Rh2In2Sn (P4/mbm, No. 127)
functional: HSE06
theoretical energy band gap: 0.0 eV

KAgMnBr6 (P312, No. 149)
functional: r²SCAN+U+rVV10
CBM effective mass: 4.70 m0

CdSiO3 (P2_1/c, No. 14)
functional: r2SCAN
cell volume per atom: 13 Å³/atom
experiment: volume = 12.62 Å³/atom (293 K, diffraction)

Tl2AcPu3O12 (C2/m)
functional: r²SCAN+U
Pu–O nearest-neighbor distance: 1.83 Å
Tl–O nearest-neighbor distance: 2.63 Å
Ac–O nearest-neighbor distance: 2.66 Å

Na3InAs2 (P2_1/c, No. 14)
functional: r2SCAN
CBM effective mass: 0.11 m0

MgNi4As2 (P4_2/mnm, No. 136)
functional: r2SCAN
bulk modulus: 150 GPa

CeThPt6 (P4/mmm, No. 123)
functional: r2SCAN
ΔEf: -1.1 eV atom⁻¹

PdSeO4 (C2/c, No. 15)
functional: r2SCAN
mean Bader basin volume V_Bader of Pd: 18.9 Å^3
mean Bader basin volume V_Bader of Se: 8.2 Å^3
mean Bader basin volume V_Bader of O: 15.7 Å^3

Ag2PtI5 (Cm, No. 8)
functional: r²SCAN+rVV10
cell volume per atom: 31 Å³/atom

CuInF6 (R-3, No. 148)
functional: r2SCAN
shear modulus: 33.3 GPa
Young's modulus E: 77.4 GPa
ν: 0.16
density: 4.87 g/cm³
incompressibility K: 34.1 GPa
universal anisotropy index A^U: 3.3

Ca3GaAlSi2 (Imm2, No. 44)
functional: r2SCAN
mean Bader basin volume V_Bader of Ca: 15.3 Å^3
mean Bader basin volume V_Bader of Ga: 28.3 Å^3
mean Bader basin volume V_Bader of Al: 15.8 Å^3
mean Bader basin volume V_Bader of Si: 38.9 Å^3

VCr3 (Fm-3m, No. 225)
functional: r2SCAN
R(450 nm): 58 %
R(550 nm): 57 %
R(633 nm): 55 %
R(650 nm): 54 %

Y4IrPd2 (R-3m, No. 166)
functional: r2SCAN
Y 4d partial density of states at the Fermi level per eV per Y atom: 0.42
Ir 5d partial density of states at the Fermi level per eV per Ir atom: 0.17
Pd 4d partial density of states at the Fermi level per eV per Pd atom: 0.11

LaCu2Sb2O4Te2 (I4/mmm, No. 139), 121Sb nuclear gamma resonance (NGR) spectrum
functional: r²SCAN+rVV10
Sb isomer shift relative to InSb: -6.06 mm/s
quadrupolar coupling constant at the Sb nucleus: 8.28 mm/s
Vzz(Sb): -18.9 ×10²¹ V/m²
Sb quadrupolar asymmetry parameter ηQ: 0.00

BaSrGdNbO6 (P-1)
functional: HSE06
theoretical direct band gap: 4.62 eV

brannerite-type CuV2O6 (C2/m)
functional: r2SCAN
maximum local spin magnetic moment μ_spin within a sphere: 0.66 Bohr magnetons
experiment: CuV2O6 (P-1): ordered moment = 0.72 μB (for Cu, assuming one of two possible magnetic structures, extrapolated to 0 K, by neutron diffraction, on a powder)

In6Al7 (R-3m)
functional: r2SCAN
ε1 at 633 nm: -52
Im(ε) at 633 nm: 14

Mg4Ir2InGe (P-6m2, No. 187)
functional: r2SCAN
size of the Ge NMR quadrupolar coupling CQ: 78.5 MHz
highest ν_NQR(Ge): 13.1 MHz

Li2NiRh2O6 (C2/m, No. 12)
functional: r²SCAN+U
resistivity–mean free path product along the worst axis: 130 ×10⁻¹⁶ Ω m²
degree of spin polarization of the current: 100 %

CaCuGa (C2/m)
functional: r2SCAN
ε1 at 633 nm: -5.1
Im(ε) at 633 nm: 19

Y2AlCrO6 (P21/c)
functional: r²SCAN+U
mean Bader basin volume V_Bader of Y: 11.8 Å^3
mean Bader basin volume V_Bader of Al: 3.1 Å^3
mean Bader basin volume V_Bader of Cr: 7.4 Å^3
mean Bader basin volume V_Bader of O: 11.9 Å^3

FePd8Ga2 (C2/m, No. 12)
functional: r2SCAN
cell volume per atom: 15 Å³/atom

CrPdAs (P-62m)
functional: r2SCAN
DOS(EF): 0.13 per eV per atom

Ag3NiF6 (P21/c)
functional: r²SCAN+U
effective hole mass parallel to a: 15 m0
hole effective mass along the b axis: 17 m0
hole effective mass perpendicular to the ab plane: 45 m0